## rock-salt CrN
MACE-MPA-0 (machine-learned potential) results
remark: not the ground state
bulk modulus B: 145 GPa
expt.: bulk modulus 257 GPa (powder, 300 K, synchrotron X-ray diffraction in a large-volume press)

## Tl9Sb2AsS9 in P3m1, no. 156, +1% (11-20) biaxial strain
PET-OMAD-S (machine-learned potential) results
volume: 27 Å³ per atom

## chalcopyrite GaCuSe2
PET-OMAD-S+D3(BJ) (machine-learned potential) results
lowest optical-branch frequency at the BZ center (negative for an imaginary mode): 54.88 1/cm

## Ti2ZrBa3O9 in Pmm2, no. 25, under uniaxial strain of +1% in the [001] direction
DFT (PBEsol) results
volume: 13 Å³ per atom